Calculated properties

MnMoSCl3 (C2/c) was studied in r²SCAN+U, where its cell volume per atom equals 22.7 Å³ per atom. Within r²SCAN+U, Na3CuFe2O6 (R-3m) is found to have a formation enthalpy of -1.57 eV/atom. matteuccite (NaHSO4·H2O) was studied in DFT (r2SCAN), where its cell volume per atom equals 10.9 Å³ per atom. In the lab, it shows a volume of 10.83 Å³/atom (diffraction). Within DFT (r2SCAN), Fe3Sb (Pm-3m) is found to have a cell volume per atom of 14.3 Å³ per atom. Ba9Pd (P21/m) was studied in DFT (r2SCAN), where its cell volume per atom equals 59.9 Å³ per atom. NaCrTiO4 (Pmma) was studied in DFT (r2SCAN), where its computed min. direct gap equals 2.09 eV. SiH4 (silane) (I-42m) was studied in r²SCAN+D3, where its cell volume per atom equals 13.2 Å³ per atom. MgRh2Tl (P4/mmm) was studied in DFT (r2SCAN), where its cell volume per atom equals 16.2 Å³ per atom.